DFT results

At the r2SCAN+D3(BJ) level, HfSSe (space group No. 156) (+3% biaxial strain in the (0001) plane) shows a strain energy per atom of 20.20 meV atom⁻¹ and a direction-averaged in-plane stress σ_ip (positive for tension) of 4.440 GPa.
According to MACE-MPA-0 (machine-learned potential), K3RbSeO4 (space group No. 160) has a C11 of 19.63 GPa, a C12 of 5.69 GPa, a C13 of 8.94 GPa, a C33 of 23.89 GPa and a C44 of 8.47 GPa.
According to LDA, AlBNP (space group P3m1) (+1% biaxial strain in the (0001) plane) has a strain energy per atom of 3.073 meV atom⁻¹ and a direction-averaged in-plane stress σ_ip (positive for tension) of 4.312 GPa.
According to WC, simple cubic antimony (at 4.5 GPa) has a calculated E_gap of 0.00 eV. Experimentally, Sb (amorphous) at ambient pressure has a band gap of 0.1 eV.
According to PBEsol+U, Li8SiGeO8 (space group Amm2) has a harmonic average of the effective mass of holes over crystal directions of 2.886 mₑ.
According to r2SCAN, manganese(II) selenide (space group No. 194) (-0.5% uniaxial strain along [0001]) has a magnetic moment per atom of 0.00 μB per atom.
According to PBEsol, RuNiAl4 (space group No. 166) has a DOS near E_F (about ±0.2 eV) of 0.547 states/eV per atom.
According to PBE, ordered Mg0.5Hg0.5S0.75Se0.25 (space group No. 160) (on the lattice of Cd2Hg2S3Se) has a calculated E_g^dir of 0.505 eV.
According to HSE06@PBE, ordered W0.5Mo0.5Se2 (space group No. 187) (+1.5% biaxial strain in the (0001) plane, other dimensions held) has a calculated E_gap of 1.21 eV. Experimentally, W0.5Mo0.5Se2 (monolayer, P63/mmc) has an optical gap of 1.65 eV (monolayer, 12 K, photoluminescence).
At the PBEsol level, Li2FeNiO4 (space group No. 119) shows an atomic volume of 8.1 Å3/atom.
At the r2SCAN level, MgLu (space group No. 221) (on the lattice of MgLa) shows a DOS near E_F (about ±0.2 eV) of 0.944 states/eV per atom and an average v_F of 5.170 10⁵ m/s.
At the PBE level, Ru (space group Im-3m) (remark: doubtful: it includes the strain energy of another functional's geometry) shows a structural energy difference ΔE relative to the fcc phase of 517.8 meV atom⁻¹.
According to PBEsol, CrTiCN (space group R3m) (on the lattice of VTiCN) (remark: doubtful) has a magnetic moment per atom of 0.43 μB per atom.
At the PET-OMAD-S (machine-learned potential) level, ordered Ta0.5Nb0.5As0.5P0.5 (space group No. 25) (+1.6% uniaxial strain along [010]) shows an atomic volume of 16.4 Å3/atom.
At the r2SCAN level, InBNSb (space group P3m1) shows a formation energy per atom of 0.07 eV per atom.
According to PET-OMat-S+D3(BJ) (machine-learned potential), AgAuTe (space group Cmcm) (-3% uniaxial strain along [001]) (remark: doubtful: it relaxed to a cell whose proportions differ from the given one's by over 8%; without LO-TO splitting) has a highest Γ-point phonon frequency of 183 cm-1.
At the SevenNet-l3i5 (machine-learned potential) level, Rb2BiPb3 (space group No. 166) shows an atomic volume of 38.2 Å3/atom.
At the LDA level, ReW2O9 (space group P-3m1) (-3% uniaxial strain along [11-20]) shows an atomic volume of 13.3 Å3/atom.
At the MACE-MPA-0 (machine-learned potential) level, Al5P2As3 (space group I-4m2) (+2% uniaxial strain along [100], other dimensions held) shows a strain energy per atom of 4.100 meV atom⁻¹ and a uniaxial stress σ (positive in tension) of 2.914 GPa.
At the GW (G0W0 from LDA) level, MoWS4 (space group P-6m2) (-0.5% biaxial strain in the (0001) plane) shows a calculated E_gap of 1.24 eV. Measurements on unstrained MoWS4 (alloy, P63/mmc) find a band gap of 1.4 eV (photoluminescence at ambient conditions).
According to r2SCAN, β-silicon nitride (at 5 GPa) has a lowest optical phonon frequency at Γ (imaginary shown as negative) of 181.7 cm-1.
According to MACE-MPA-0 (machine-learned potential), Ga6Sb5As (space group No. 156) has an atomic volume of 28.8 Å3/atom.
At the vdW-DF2 level, Sr5Al9 (space group No. 166) (+2% biaxial strain in the (0001) plane, other dimensions held) shows a DOS near E_F (about ±0.4 eV) of 0.450 states/eV per atom.
At the PET-OMAD-S (machine-learned potential) level, TaW3 (space group No. 223) (-1% biaxial strain in the (110) plane) shows a strain energy per atom of 4.283 meV atom⁻¹ and a direction-averaged in-plane stress σ_ip (positive for tension) of -4.279 GPa.
According to PBEsol, shandite Ni3Pb2S2 (-2% biaxial strain in the (0001) plane) has an atomic volume of 16.8 Å3/atom. Experimentally, unstrained Ni3Pb2S2 (R-3m) has a volume of 17.51 Å³/atom (diffraction).
At the PBE level, InGaAl2P4 (space group P-42m) shows a calculated E_gap of 1.44 eV.
At the HSE06@PBE level, Ga5AlAs6 (space group No. 156) (+0.8% uniaxial strain along [1-100]) shows a calculated E_gap of 0.90 eV.
According to MACE-MPA-0 (machine-learned potential), rock-salt scandium monoselenide (remark: without LO-TO splitting) has a highest Γ-point phonon frequency of 193 cm-1.
According to PET-OMAD-S (machine-learned potential), In7As3Sb4 (space group No. 8) has a formation energy per atom of -0.11 eV per atom.
At the PBEsol level, HfSn3O8 (space group No. 21) shows a calculated E_g^dir of 2.485 eV.
According to PET-OMat-S (machine-learned potential), ordered ZnSe0.5Te0.5 (space group No. 156) (+0.75% biaxial strain in the (11-20) plane) has an atomic volume of 26.9 Å3/atom.
According to PBE+U, Na2MgVF7 (space group No. 74) has a largest local spin magnetic moment μ_spin of 1.900 μB.